Crystal, Symmetry, Case, Method, Result, experiment
alpha-tungsten disilicide, -, "ε_biaxial = +1%, strain plane (001)", PBE, length of lattice vector a 3.261 Å; unit-cell parameter c 7.842 Å, "unstrained WSi2 (C11, tetragonal, I4/mmm): a = 3.211, c = 7.829 Å"
monoclinic Al2GaInN4, No. 6, -, PBE, length of lattice vector a 5.266 Å; b 3.246 Å; unit-cell parameter c 5.684 Å; conventional unit cell angle β 90.18 deg, -
trigonal NiPtCo, No. 156, "substitutional Al on the Pt site, 1 of 9 replaced", PBE, length of lattice vector a 2.645 Å; unit-cell parameter c 6.308 Å; average distance from the dopant site to its 12 nearest neighbors 2.640 Å; ΔV_atom/V_atom -0.887 %, -
trigonal AlInP2, No. 156, "substitutional Pb on the Al site, 1 of 9 replaced", PBE, length of lattice vector a 4.083 Å; unit-cell parameter c 6.683 Å; average distance from the dopant site to its 4 nearest neighbors 2.736 Å; ΔV_atom/V_atom 2.447 %, -
LiAgF2, I-42d, "Zn substituting for Li, 1 in 8", PBE, length of lattice vector a 5.209 Å; unit-cell parameter c 8.394 Å; average distance from the dopant site to its 4 nearest neighbors 1.955 Å; ΔV_atom/V_atom 2.956 %, -
hexagonal In2SeS, No. 186, -, PBE+D3(BJ), length of lattice vector a 3.945 Å; unit-cell parameter c 16.42 Å, -
monoclinic PdPtTe4, No. 14, -, PBEsol, length of lattice vector a 6.585 Å; b 6.576 Å; unit-cell parameter c 6.556 Å; calculated density 9.499 g/cc; ⟨dNN⟩ 2.701 Å; conventional unit cell angle β 90.80 deg, -
trigonal Zn5CdS6, No. 156, "substitutional As on the S site (site 1 of 6), 1 of 18 replaced", PBEsol, length of lattice vector a 3.831 Å; unit-cell parameter c 19.09 Å; average distance from the dopant site to its 4 nearest neighbors 2.431 Å; ΔV_atom/V_atom 0.591 %, -
rhombohedral AlBP2, No. 160, -, PBEsol, length of lattice vector a 3.507 Å; unit-cell parameter c 17.88 Å, -
monoclinic InSc2Y2N5, No. 8, -, PBEsol, length of lattice vector a 10.40 Å; b 4.684 Å; unit-cell parameter c 7.371 Å, -
monoclinic Pb6S5Se, No. 10, "substitutional Ge on the Pb site (site 1 of 4), 1 of 12 replaced", r2SCAN, length of lattice vector a 7.334 Å; b 4.268 Å; unit-cell parameter c 10.34 Å; average distance from the dopant site to its 6 nearest neighbors 2.932 Å; ΔV_atom/V_atom -0.473 %, -
monoclinic Ga3InN4, No. 6, -, PBEsol, length of lattice vector a 5.321 Å; b 3.260 Å; unit-cell parameter c 5.685 Å; conventional unit cell angle β 90.12 deg, -
MnS, R-3m, "Bi substituting for Mn, 1 in 14", PBE, length of lattice vector a 3.680 Å; unit-cell parameter c 8.942 Å; average distance from the dopant site to its 6 nearest neighbors 2.768 Å; ΔV_atom/V_atom 3.271 %, -
altaite (lead(II) telluride), -, -, PBE, length of lattice vector a 6.568 Å; calculated density 7.848 g/cc; ⟨dNN⟩ 3.284 Å; average bond length from Te to its 6 closest atoms 3.284 Å, "a = 6.461 Å (single crystal, undoped), density 8.16 g/cm³ (given as specific gravity)"
C54 titanium digermanide, No. 70, -, PBE, length of lattice vector a 5.066 Å; b 8.653 Å; unit-cell parameter c 8.829 Å; calculated density 6.628 g/cc; ⟨dNN⟩ 2.640 Å; shortest interatomic distance 2.640 Å, "a = 8.611, b = 5.031, c = 8.789 Å (powder XRD, on the paper's own axes), density 6.69 g/cm³ (TiSi2 type, X-ray)"
monoclinic TiHfS4, No. 10, -, PBE+D3(BJ), length of lattice vector a 5.637 Å; b 3.492 Å; unit-cell parameter c 6.038 Å; calculated density 4.955 g/cc; ⟨dNN⟩ 2.449 Å; conventional unit cell angle β 90.04 deg, -
trigonal Ga4TeSe2S, No. 156, "substitutional P on the Se site (site 2 of 2), 25% P substitution", PBE+D3(BJ), length of lattice vector a 3.824 Å; unit-cell parameter c 15.44 Å; average distance from the dopant site to its 3 nearest neighbors 2.302 Å; ΔV_atom/V_atom -1.992 %, -
tetragonal B2PN, No. 115, "substitutional Si on the N site, 1 of 8 replaced", r2SCAN, length of lattice vector a 2.948 Å; unit-cell parameter c 4.176 Å; average distance from the dopant site to its 4 nearest neighbors 2.012 Å; ΔV_atom/V_atom 4.192 %, -
orthorhombic NbTa3S8, No. 25, "substitutional Se on the S site (site 1 of 4), 1 of 16 replaced", PBE+D3(BJ), length of lattice vector a 3.309 Å; b 11.69 Å; unit-cell parameter c 5.728 Å; average distance from the dopant site to its 3 nearest neighbors 2.595 Å; ΔV_atom/V_atom 0.838 %, -
orthorhombic gallium antimonide (GaSb), No. 36, "ε_biaxial = -1%, strain plane (10-10)", PBEsol, length of lattice vector a 4.264 Å; b 7.511 Å; unit-cell parameter c 7.026 Å, -
rock-salt PbSe, Fm-3m, -, PBE, length of lattice vector a 6.218 Å; calculated density 7.908 g/cc; ⟨dNN⟩ 3.109 Å; shortest interatomic distance 3.109 Å, "a = 6.126 Å (NaCl type), density 8.1 g/cm³ (clausthalite, cubic, single crystal)"
rhombohedral copper indium diselenide (CuInSe2), No. 160, -, PBEsol, length of lattice vector a 4.075 Å; unit-cell parameter c 19.99 Å, -
monoclinic W3NbSe2S2Te4, No. 6, "substitutional I on the Te site (site 2 of 4), 25% I substitution", PBE+D3(BJ), length of lattice vector a 5.859 Å; b 3.389 Å; unit-cell parameter c 13.04 Å; average distance from the dopant site to its 3 nearest neighbors 2.779 Å; ΔV_atom/V_atom -0.771 %, -
Ni11Ge2Te4, P4mm, "S substituting for Te (site 4 of 4), 12.5% S", PBE+D3(BJ), length of lattice vector a 3.653 Å; unit-cell parameter c 18.59 Å; average distance from the dopant site to its 4 nearest neighbors 2.202 Å; ΔV_atom/V_atom -1.612 %, -